Simulation summary

Crystal, Symmetry, Case, Theory, Remark, Result, expt.
Cd₅Cu, #123, -, TM, -, calculated band gap 0.00 eV, -
Ge2SiC, Pmm2, +1.5% biaxial strain in the (001) plane, HSE, -, calculated band gap 0.00 eV, -
InGaAlBP4, I-4, -, r²SCAN, -, mass density 3.778 g/cm3; mean distance to the closest neighbouring atom 2.177 angstrom; a-axis lattice constant 5.352 angstrom; c-axis lattice parameter 10.62 angstrom; average distance from Ga to its 4 nearest neighbors 2.349 angstrom; average distance from In to its 4 nearest neighbors 2.502 angstrom, -
strontium aluminate (SrAl₂O₄), #11, -, GGA-PBEsol, doubtful, harmonic average of the effective mass of holes over crystal directions 1.032 m_0, -
GaGeSb₂, #166, -, HSE, -, V/N 23.7 Å^3/atom, -
CaHfGeO₅, #15, "+3% equibiaxial strain in (001), other strain components zero", r²SCAN, -, static relative permittivity 19.2, -
Al2CO, P-4m2, -, MACE-MPA-0 (machine-learned potential), -, lowest Γ-point phonon frequency excluding acoustic modes (imaginary reported as negative) 282.1 cm⁻¹, -
K6F4BrCl, C2/m, -, r²SCAN, -, formation enthalpy -2.64 eV/atom, -
NaZnP, #194, -, r²SCAN, -, calculated band gap 1.64 eV, -
B4PAs2Sb, R3m, +1% biaxial strain in the (11-20) plane, r²SCAN, -, V/N 14.5 Å^3/atom, -
In₂Au₃Sb₅, #160, -, PET-MAD-S 1.6 (machine-learned potential), -, K0 55 GPa, -
Na₃LaO₃, #221, -, rSCAN, -, calculated band gap 1.31 eV, -
Cu₂ZnI₄, #121, -1% uniaxial deformation along [100], rMS-RPBEl, -, calculated minimum direct band gap 1.929 eV, "Cu2ZnI4 (I-42m): band gap 3.1 eV (film, optical absorption)"
Ba2ScFeO6, Fm-3m, -, GGA-PBEsol, not the ground state, Poisson's ratio (Hill) 0.248; longitudinal acoustic velocity (polycrystalline average) 6.796 km/s; vt (polycrystal) 3.935 km/s; Debye temperature derived from elastic moduli 560.6 K, -
Ta2Nb2Mn, Fmmm, -, r2SCAN+rVV10, -, mean density of states in a window of roughly ±0.4 eV centred on EF 0.824 states/eV per atom, -
Cd₂SnSe₂S₂, #42, -, LAK, -, calculated band gap 1.96 eV, -
In3B2As4Sb, R3m, -, PET-MAD-S 1.6 (machine-learned potential), -, K0 64 GPa, -
potassium hexabromotellurate (K₂TeBr₆), #87, at the lattice parameters of Rb₂TeBr₆, HSE, -, mean distance to the closest neighbouring atom 2.881 angstrom; mean K-site bond distance (CN = 12) 3.919 angstrom, -
RbKMg2Sb2, P4mm, -, MACE-MPA-0 (machine-learned potential), -, formation enthalpy -0.58 eV/atom, -
3R-NbSe2, R3m, -0.5% uniaxial strain along [11-20], optB88-vdW, -, lowest Γ-point phonon frequency excluding acoustic modes (imaginary reported as negative) 126.7 cm⁻¹, -
Sc3GeO, Pm-3m, -, r²SCAN, -, mean density of states in a window of roughly ±0.2 eV centred on EF 0.892 states/eV per atom; ħω_p (directional average) 4.653 eV; direction-averaged resistivity scaling figure of merit (ρ0λ) 9.047 10⁻¹⁶ Ω m², -
ordered CsNa₀.₅Li₀.₅Te₀.₅Se₀.₅, #24, -, HSE, -, calculated band gap 2.97 eV, -
AuPt₃, #47, at the lattice parameters of RhPt₃, DFT-LDA, -, calculated band gap 0.00 eV, -
PtPd2, Cmcm, -, HSE, -, lowest Γ-point phonon frequency excluding acoustic modes (imaginary reported as negative) 105.4 cm⁻¹, -